DFT results

CaIrGe2 [R-3m]; PBEsol; Debye temperature from elastic constants: 238.9 K
CdHfO3 [R-3], on the lattice of CaHfO3; PBEsol (remark: without LO-TO splitting); top zone-centre optical mode: 626 cm-1
CsCl-type IrAl, -1.5% uniaxial strain along [001]; PET-OMat-S (machine-learned potential); average volume per atom: 14 A^3/atom
LiAgS [F-43m], on the lattice of LiAgSe; HSE06; calculated minimum direct energy gap: 1.472 eV
SrPdPt2O6 [Cmmm], +4.5% biaxial strain in the (100) plane; HSE06; average volume per atom: 13 A^3/atom
γ-FeSi2, +0.5% biaxial strain in the (111) plane; HSEsol; average volume per atom: 12 A^3/atom [observed: unstrained FeSi2 (P4/mmm): volume 12.88 Å³/atom (diffraction)]
Zn2STe [P3m1], -2.4% biaxial strain in the (11-20) plane; HISS; calculated minimum direct energy gap: 1.538 eV; strain energy per atom: 10.23 meV per atom; mean in-plane normal stress in the tension-positive convention: -2.863 GPa
alpha-VIr [Cmmm]; PET-OMat-S (machine-learned potential); lowest optical-branch frequency at the BZ center (negative for an imaginary mode): 105.2 cm-1